First-principles data

LaAg3Si in I4mm was studied in HSE06 hybrid DFT, where its density of states within about 0.2 eV of the Fermi level equals 0.392 states/eV per atom.

Sc2Te2S in R-3m was studied in DFT-LDA, where its density of states within about 0.2 eV of the Fermi level equals 0.139 states/eV per atom.

CaCu4As2 in R-3m, #166 (+2.25% shear strain between [0001] and [1-100]) was studied in DFT (PBEsol), where its density of states within about 0.2 eV of the Fermi level equals 0.221 states/eV per atom, its energy relative to the unstrained cell equals 0.653 meV/atom and its shear stress equals 0.584 GPa.

Within r2SCAN meta-GGA, Ba2GaSn in Amm2, #38 is found to have a density of states within about 0.2 eV of the Fermi level of 0.718 states/eV per atom, a mean Fermi velocity of 2.196 10⁵ m/s, a Drude plasma energy (mean over directions) of 1.750 eV and a resistivity times mean free path, ρλ (mean over directions) of 42.84 10⁻¹⁶ Ω m².

TaNbRu4Pt2 in I4/mmm was studied in HISS, where its density of states within about 0.2 eV of the Fermi level equals 0.392 states/eV per atom.

CuAl3 in C2/m was studied in DFT-LDA, where its density of states within about 0.2 eV of the Fermi level equals 0.348 states/eV per atom and its mean Fermi velocity equals 11.09 10⁵ m/s.

CrFeCoPb in F-43m (on the lattice of CrFeCoGe) was studied in SCAN, where its density of states within about 0.2 eV of the Fermi level equals 0.480 states/eV per atom, its mean Fermi velocity equals 3.013 10⁵ m/s, its spin polarisation near the Fermi level equals 58.31 % and its largest spin moment on one atom equals 2.048 μB.

Within PBEsol+SOC, Mn3Pt in Pm-3m, #221 (+3% biaxial strain in the (110) plane, other dimensions held) (remark: doubtful) is found to have a density of states within about 0.2 eV of the Fermi level of 1.310 states/eV per atom, a largest spin moment on one atom of 0.749 μB and a largest orbital moment on one atom, in size of 0.034 μB. As measured, Mn3Pt (Pm-3m) has an ordered moment of 3 μB (for Mn, give or take 0.3, at 77 K, by neutron diffraction, on a powder).

Within r2SCAN meta-GGA, WRh3 in Pm-3m is found to have a density of states within about 0.2 eV of the Fermi level of 0.669 states/eV per atom, a mean Fermi velocity of 4.139 10⁵ m/s, a Drude plasma energy (mean over directions) of 5.403 eV and a resistivity times mean free path, ρλ (mean over directions) of 8.661 10⁻¹⁶ Ω m².

Within OFR2, Ta2VRh in P4/mmm, #123 is found to have a density of states within about 0.2 eV of the Fermi level of 0.850 states/eV per atom and a mean Fermi velocity of 3.354 10⁵ m/s.

Within DFT-LDA, Pt5AlSn in P4/mmm, #123 is found to have a density of states within about 0.2 eV of the Fermi level of 0.439 states/eV per atom.

Within DFT (PBEsol), WTi2Al in P42/mmc, #131 is found to have a density of states within about 0.2 eV of the Fermi level of 1.444 states/eV per atom.

A15 V3Si in Pm-3n (-2% uniaxial strain along [110]) was studied in DFT-LDA, where its density of states within about 0.2 eV of the Fermi level equals 1.346 states/eV per atom, its energy relative to the unstrained cell equals 0.100 meV/atom and its uniaxial stress, positive in tension equals -2.561 GPa.

Within r2SCAN meta-GGA, HfTi3Ga2 in P-3m1, #164 is found to have a density of states within about 0.2 eV of the Fermi level of 0.996 states/eV per atom.

Within DFT (PBEsol), Co2N (dicobalt nitride) in Pnnm, #58 (+1.6% biaxial strain in the (001) plane) is found to have a density of states within about 0.2 eV of the Fermi level of 0.879 states/eV per atom, an energy relative to the unstrained cell of 5.474 meV/atom and a mean in-plane stress, positive in tension of 6.075 GPa.

Within r2SCAN+D3(BJ), Ga3AlN2As2 in Fmm2, #42 is found to have a density of states within about 0.2 eV of the Fermi level of 0.127 states/eV per atom.

Within r2SCAN+SOC, SrAg2Au in R3m, #160 is found to have a density of states within about 0.2 eV of the Fermi level of 0.319 states/eV per atom and a mean Fermi velocity of 7.851 10⁵ m/s.

Within N12, La2PdSi in Amm2 is found to have a density of states within about 0.2 eV of the Fermi level of 0.888 states/eV per atom and a mean Fermi velocity of 2.032 10⁵ m/s.

Ca3AlN3 in P4/mmm, #123 was studied in WC, where its density of states within about 0.2 eV of the Fermi level equals 0.394 states/eV per atom.

CoPdSi in F-43m, #216 (on the lattice of IrPdSi) was studied in PBEsol+SOC, where its density of states within about 0.2 eV of the Fermi level equals 0.752 states/eV per atom, its largest spin moment on one atom equals 0.126 μB and its largest orbital moment on one atom, in size equals 0.009 μB.

Ag5Au in Pmmm was studied in AM05, where its density of states within about 0.2 eV of the Fermi level equals 0.257 states/eV per atom.

Cu2SnS3 (dicopper tin trisulfide) in Imm2, #44 (at 3 GPa) was studied in BEEF-vdW, where its density of states within about 0.2 eV of the Fermi level equals 0.063 states/eV per atom.

RuWCN in Amm2 was studied in r2SCAN meta-GGA, where its density of states within about 0.2 eV of the Fermi level equals 0.373 states/eV per atom.

Within r2SCAN+SOC, MnP-type PtGe in Pnma (+1.5% biaxial strain in the (100) plane, other dimensions held) is found to have a density of states within about 0.2 eV of the Fermi level of 0.268 states/eV per atom, an energy relative to the unstrained cell of 7.616 meV/atom and a mean in-plane stress, positive in tension of 4.693 GPa.